{"formula": "Hf2CPo", "sg": "P63/mmc", "xc": "DFT-PBEsol", "theoretical band gap E_g [eV]": 0.00}
{"formula": "SrTa4O8", "sg": "Cm", "xc": "DFT-r2SCAN", "mean atomic volume [Å³/atom]": 12.5}
{"formula": "Tl3InTe4", "sg": "I-42m, #121", "xc": "r²SCAN+rVV10", "mean atomic volume [Å³/atom]": 32.9}
{"formula": "InGa3BiSb3", "sg": "R3m, #160", "xc": "DFT-r2SCAN", "bulk modulus B_0 [GPa]": 47}
{"formula": "Zr3C2Cl2", "sg": "P63mc", "xc": "DFT-r2SCAN", "principal plasma energy ratio ħω_p,mid/ħω_p,max": 1, "integrated solar absorptance A_sol of an optically flat surface [%]": 56, "visible light transmittance of a film 200 nm thick [%]": 0.00, "plasmonic quality factor −ε_1/ε_2 at 555 nm": 0.00, "reflectivity R(λ = 555 nm) [%]": 29, "555 nm reflectivity contrast between light polarizations [points]": 26}
{"formula": "FeNiB2", "sg": "Amm2, #38", "xc": "DFT-r2SCAN", "net magnetic moment μ [Bohr magnetons per atom]": 0.00}
{"formula": "Al4Si3O12", "sg": "I-43d", "xc": "DFT-HSE06", "theoretical min. direct gap [eV]": 5.74, "density [g/cm³]": 1.52, "decomposition energy ΔE_d (compound minus competing phases) [meV atom⁻¹]": 314}
{"formula": "YBO3", "sg": "R32, #155", "experiment": "YBO3 (monoclinic pseudo-vaterite, C2/c): bulk modulus 164 GPa (high-pressure powder XRD)", "xc": "r²SCAN+rVV10", "bulk modulus B_0 [GPa]": 149}